First-principles data

- triclinic C12H8N2Se4 [P-1, no. 2]: mBEEF harmonic mean of the directional hole effective masses 1.440 m_0
- monoclinic ScNaAs2O7 [C2, no. 5], -1% biaxial strain in the (001) plane: PBE0-1/3 calculated minimum direct energy gap 7.521 eV
- triclinic SrSbS4 [P-1, no. 2]: DD-PBE0 calculated band-gap energy 1.35 eV
- monoclinic Te2O2SeS [Pm, no. 6]: HSE06+D3 (remark: doubtful: two programs disagree under rev-vdW-DF2) cell length a 4.421 Å
- MoMnNi6 [P-6m2]: HSE06 (remark: doubtful: the cell isn't fully relaxed) atomic volume 12.0 Å³ per atom
- lapieite (NiCuSbS3), +1% biaxial strain in the (001) plane: SevenNet-l3i5+D3(BJ) (machine-learned potential) (remark: doubtful: it relaxed to a cell whose proportions differ from the given one's by over 8%) atomic volume 17.8 Å³ per atom
- LaSb [P4/mmm]: PET-OMat-S (machine-learned potential) heat of formation -1.01 eV per atom; vs lab value: LaSb (Fm-3m): formation enthalpy = -261.1 kJ/mol (300 K, direct-reaction isoperibol calorimetry)
- InB2N3 [P63/m]: LDA (remark: doubtful: it includes the strain energy of another functional's geometry) heat of formation -0.81 eV per atom
- orthorhombic ordered Mg0.4Zn0.6S [Imm2, no. 44]: HSE06 cell length a 3.894 Å, lattice parameter b 19.55 Å, lattice constant c 5.511 Å, calculated density 3.206 g/cm³, mean nearest-neighbour distance 2.367 Å
- rhombohedral Ga2InSc2N5 [R3m, no. 160]: LDA (remark: doubtful: it includes the strain energy of another functional's geometry) heat of formation -1.06 eV per atom
- CsMg2Pb2As3 [Pmmm], on the lattice of CsMg2Cd2As3: HSE06 near-Fermi-level density of states (DOS, window half-width ≈ 0.2 eV) 0.118 states/eV per atom
- tetragonal BiSr2I [P4/mmm, no. 123], P2/m order with 67% unlike pairs: SevenNet-0 (machine-learned potential) atomic volume 38.7 Å³ per atom
- tetragonal GeC [P-4m2, no. 115]: HSE06 calculated band-gap energy 0.00 eV
- trigonal In4SrBaO8 [P-31m, no. 162]: WC (remark: doubtful: it includes the strain energy of another functional's geometry) heat of formation -1.82 eV per atom
- triclinic Sr10N4SeS3 [P1, no. 1], -1% biaxial strain in the (010) plane: PBEsol effective mass of electrons 0.27 m_0
- monoclinic Ti2Si2O7 [C2/m, no. 12]: PBEsol net spin moment 0.18 μ_B/atom
- CoNi3PtGe [P3m1]: MACE-MPA-0 (machine-learned potential) bulk elastic modulus 198 GPa
- orthorhombic MoP2 [Cmc21, no. 36], -0.8% biaxial strain in the (001) plane: r2SCAN calculated band-gap energy 0.00 eV; vs lab value: unstrained MoP2 (orthorhombic Cmc21): band gap = 0 eV (metallic, no gap)
- orthorhombic Nb6HfC2N5 [Imm2, no. 44]: r2SCAN+SOC near-Fermi-level density of states (DOS, window half-width ≈ 0.4 eV) 0.402 states/eV per atom
- BaSe2Mo2O11 [Cmc21], +0.75% biaxial strain in the (010) plane: r2SCAN effective mass of electrons 2.19 m_0
- trigonal Zn2Cu2Mg3P4 [P-3m1, no. 164]: PET-MAD-S 1.6 (machine-learned potential) atomic volume 16.2 Å³ per atom
- Rb2NaZnF6 [Fm-3m]: r2SCAN θD^el 324.6 K
- trigonal Pt2Co4Fe2Mn [P3m1, no. 156]: rVV10 (remark: doubtful: it includes the strain energy of another functional's geometry) heat of formation 0.11 eV per atom
- SnTe2 [P21/c]: rev-vdW-DF2 calculated band-gap energy 0.00 eV
- FeCo2Ni [I-4m2]: HSE06 calculated band-gap energy 0.00 eV
- tetragonal Sn2Nb [I4/mcm, no. 140]: r2SCAN atomic volume 22.5 Å³ per atom; vs lab value: Sn2Nb (Fddd): volume = 22.19 Å³/atom (diffraction)
- rhombohedral Pb5Mg2S5Se2 [R3m, no. 160]: HSE06 (remark: doubtful: it includes the strain energy of another functional's geometry) heat of formation -0.79 eV per atom
- tetragonal GdSbO4 [I41/a, no. 88]: HSE12 net spin moment 1.17 μ_B/atom
- β-Y2Si2O7: HSE03 calculated minimum direct energy gap 6.325 eV
- trigonal Ti3S4Te2 [P-3m1, no. 164], -0.75% biaxial strain in the (0001) plane: mBEEF near-Fermi-level density of states (DOS, window half-width ≈ 0.2 eV) 0.357 states/eV per atom
- Na3PO4 [I-42m], on the lattice of Ag3PO4: HSE06+BSE binding energy of the first direct exciton 1.297 eV, refractive index at 589 nm including excitonic effects 1.565; vs lab value: unstrained Na3PO4 (P-421c): refractive index = 1.499 (at 589 nm, middle principal value)
- tetragonal CoNbSe2 [P-4m2, no. 115], +3.6% biaxial strain in the (001) plane, other dimensions held: r2SCAN+rVV10 near-Fermi-level density of states (DOS, window half-width ≈ 0.2 eV) 0.548 states/eV per atom, mean carrier speed at the Fermi energy 2.374 10⁵ m/s, spin polarization P close to the Fermi level 0.19 %, maximum local spin moment 1.501 μ_B, orbital magnetic moment of the most magnetic element 0.053 μ_B, E(ε) − E(0) 24.39 meV per atom